Compound & Space group & Case & Theory & Remark & Result & expt. \\
\hline
Li4HF3 & #221 & - & DSH & - & calculated band-gap energy 11.38 eV & - \\
Li2RhO2F & P-3m1 & - & SOGGA11 & - & frequency of the lowest Γ-point optical mode (negative values denote imaginary frequencies) 126.0 cm⁻¹; orientationally averaged electronic relative permittivity εr,∞ 5.150; n∞ (orientational average) 2.269; double refraction (ne − no) -0.739 & - \\
Co3InN & Pm-3m & on the lattice of Co3PdN & PBEsol+SOC & - & net magnetic moment μ 0.51 μB/atom & - \\
ScZr2Si & #119 & - & PBEsol & - & frequency of the lowest Γ-point optical mode (negative values denote imaginary frequencies) 122.1 cm⁻¹ & - \\
rhombohedral Bi & #166 & +1.6% (11-20) biaxial strain & PET-OMat-S (machine-learned potential) & - & average volume per atom 37.4 Å^3/atom & unstrained Bi (R-3m): volume = 35.07 Å³/atom (78 K, diffraction) \\
Mg2CdZnTe4 & #115 & at p = 6 GPa & PBEsol & without LO-TO splitting & top zone-centre optical mode 327 cm⁻¹ & - \\
CoSi2 & I4/mcm & at 1.5 GPa & HSE06 & - & average volume per atom 11.6 Å^3/atom & CoSi2 (Fm-3m) at ambient pressure: volume = 12.87 Å³/atom (diffraction) \\
BSi2As & #122 & (001) plane strained biaxially by +1.5%, remaining dimensions unchanged & r2SCAN+D3(BJ) & - & calculated band-gap energy 0.27 eV & - \\
CaLaPdZn & #216 & - & HSE06 & - & frequency of the lowest Γ-point optical mode (negative values denote imaginary frequencies) 51.05 cm⁻¹ & - \\
SrMoO3 & C2/m & - & HSE06 & doubtful & formation energy -2.35 eV per atom & SrMoO3 (Pm-3m): formation enthalpy = -1280 kJ/mol, or -2.653 eV/atom \\
InGa3Al2Sb6 & #21 & - & PBEsol & without LO-TO splitting & top zone-centre optical mode 307 cm⁻¹ & - \\
Nb5Hf & #12 & under uniaxial strain of -1.5% in the [100] direction & HSE06 & without LO-TO splitting & top zone-centre optical mode 206 cm⁻¹ & - \\
AlB2PAs2 & #44 & - & r2SCAN & - & hole effective mass mh* harmonically averaged over directions 0.258 m0 & - \\
HfRh4Zn2Al & #123 & - & PET-MAD-S 1.6 (machine-learned potential) & without LO-TO splitting & top zone-centre optical mode 303 cm⁻¹ & - \\
rutile SnO2 & - & under uniaxial strain of -0.8% in the [110] direction & LAK & - & average volume per atom 12.2 Å^3/atom & unstrained SnO2 (P42/mnm): volume = 11.91 Å³/atom (diffraction) \\
Cd5Mn3Se4Te4 & #160 & using the Cd5Zn3Se4Te4 cell parameters & HSE06 & - & net magnetic moment μ 0.94 μB/atom & - \\
Ba4Ge3O10 & I4/mmm & +0.75% uniaxial strain along [110] & PET-MAD-S 1.6+D3(BJ) (machine-learned potential) & - & energy relative to the unstrained structure 0.575 meV/atom; stress along the uniaxial loading direction (positive for tension) 1.905 GPa & - \\
MnIn & #221 & - & PBEsol & not the ground state & density ρ 8.244 g/cm³; mean distance to the closest neighbouring atom 2.811 Å; cell length a 3.246 Å; average distance from the In site to its 12 nearest neighbors 2.956 Å & - \\
Mn2As7P & #1 & - & r2SCAN & - & highest Γ-point phonon frequency of the simulation cell 378.0 cm⁻¹; energy relative to the composition-weighted average of MnP4 and MnAs4 in their P-1 forms 14.75 meV/atom & - \\
BaMn2Sn2 & I4/mmm & +2.25% shear strain between [100] and [001] & PBEsol+SOC & - & net magnetic moment μ 0.00 μB/atom & - \\
ScAgSSe & #8 & -3% (010) biaxial strain & r2SCAN & - & maximum distance from Ag to its first-shell neighbors 2.832 Å; perpendicular strain ε⊥ along the (010) normal 2.406 % & - \\
YGaF6 & #225 & -1% (001) biaxial strain & r2SCAN & - & frequency of the lowest Γ-point optical mode (negative values denote imaginary frequencies) -69.87 cm⁻¹; orientationally averaged electronic relative permittivity εr,∞ 1.969; n∞ (orientational average) 1.403; double refraction (ne − no) 0.001 & - \\
CuPt-ordered InAlP2 & - & +2% strain along the [0001] axis, no transverse cell relaxation & vdW-DF3-opt1 & - & calculated band-gap energy 1.22 eV & In0.5Al0.5P (zincblende random alloy, F-43m): smallest direct gap = 2.6 eV (film, low-temperature optical absorption) \\
RhCu2Al3 & #123 & - & PBEsol & without LO-TO splitting & top zone-centre optical mode 351 cm⁻¹ & - \\
Ag2HgSnS4 & #121 & - & r2SCAN & - & average volume per atom 24.7 Å^3/atom & - \\
L10 NiFe & P4/mmm & +3% uniaxial strain along [100] & EAM (force field) & - & frequency of the lowest Γ-point optical mode (negative values denote imaginary frequencies) 398.0 cm⁻¹ & - \\
CaZnSi & #12 & - & PBEsol & - & longitudinal sound velocity vl (polycrystalline) 5.643 km s⁻¹; polycrystalline shear wave velocity 3.342 km s⁻¹; Debye characteristic temperature from elastic data 412.6 K & - \\
Be3ZnSe4 & #215 & at p = 4 GPa & GFN1-xTB (tight binding) & - & average volume per atom 17.8 Å^3/atom & - \\
SrGeS2 & #166 & - & DSH & - & calculated band-gap energy 2.46 eV & - \\
BaSnP2O8 & #12 & - & rev-vdW-DF2 & - & calculated minimum direct energy gap 4.082 eV & optical gap = 3.65 eV (UV absorption edge, UV-Vis absorption) \\
Cd7S5Te2 & #160 & - & r2SCAN & doubtful & lattice thermal conductivity κL along c at 300 K 2.682 W/m-K & - \\
V4GaSnC2 & P-6m2 & - & r2SCAN & - & frequency of the lowest Γ-point optical mode (negative values denote imaginary frequencies) 85.40 cm⁻¹ & - \\